First-principles data

formula	symmetry	case	method	remark	volume [Å³/atom]	expt.
SnCsCl$_2$Br	P4/mmm	-	r2SCAN	-	36.3	-
ordered W$_{0.5}$Mo$_{0.5}$Se$_2$	P-6m2	-	SevenNet-0+D3(BJ) (machine-learned potential)	-	20.1	-
Cu$_3$Ga intermetallic	P6$_3$/mmc	-	WC	-	12.1	-
ordered ZnSe$_{0.5}$Te$_{0.5}$	P-4m2	-	AM05	-	25.2	-
CoNiGe4	R-3m	-	r2SCAN	-	14.9	-
ordered Zr$_{0.5}$Ti$_{0.5}$	P-3m1	(4,4) superlattice	EAM (force field)	-	20.6	-
AlInGa₄P₆	P3m1, No. 156	(2+2) SL	PBEsol	-	21.0	-
rubidium sodium gold oxide (Rb$_2$NaAuO)	P4/mmm	-	PBEsol+D3(BJ)	-	26.1	-
Co$_6$AgIr intermetallic	P-6m2	(1,1) superlattice	PET-OMat-S (machine-learned potential)	-	12.2	-
BeFeCoSi	F-43m	-	PBEsol	-	9.4	-
ordered Si$_{0.5}$Ge$_{0.5}$O$_2$	F-43m	(1,1) superlattice	PET-OMat-S (machine-learned potential)	-	19.2	-
ordered Sn$_{0.5}$Ge$_{0.5}$S$_{0.25}$Se$_{0.75}$	Pm	(4,4) superlattice	LDA	-	23.2	-
WSiC$_2$	P6$_3$mc	-	PW91	-	11.8	-
Ti2MoWSe8	P-6m2	2 + 2 superlattice	rev-vdW-DF2	-	21.2	-
molybdenum oxide (MoO$_3$)	P4/nmm	-	PET-OMAD-S (machine-learned potential)	-	14.1	MoO3 (Pnma): volume 12.68 Å³/atom (293 K, diffraction)
BaSrMn2O6	P-3m1	2 + 2 superlattice	MACE-MPA-0 (machine-learned potential)	not the ground state	13.8	-
Mg$_3$O$_2$S	P-3m1	-	SevenNet-l3i5 (machine-learned potential)	-	12.5	-
Fe$_2$PdNi intermetallic	P4/mmm	-	PET-OMat-S (machine-learned potential)	-	12.5	-
manganese silver zinc carbide (Mn$_6$AgZnC$_2$)	P4/mmm	-	PBEsol	-	11.5	-
Cu$_4$YCeSi$_2$Ge$_2$	P4mm	(1,1) superlattice	SevenNet-l3i5 (machine-learned potential)	-	16.7	-
ordered Cd$_{0.25}$Mg$_{0.25}$Zn$_{0.5}$Se$_{0.5}$S$_{0.5}$	P3m1	(4,4) superlattice	PBEsol	-	23.0	-
Nb2S2TeSe	R3m	1 + 1 superlattice	rev-vdW-DF2	-	21.9	-
tantalum niobium vanadium nitride (Ta$_4$NbVN$_6$)	P-6	(1,1) superlattice	PBEsol	-	10.9	-
Ni$_2$Pt$_2$Co$_2$FeMn	P4/mmm	(2,2) superlattice	PET-OMat-S (machine-learned potential)	-	12.5	-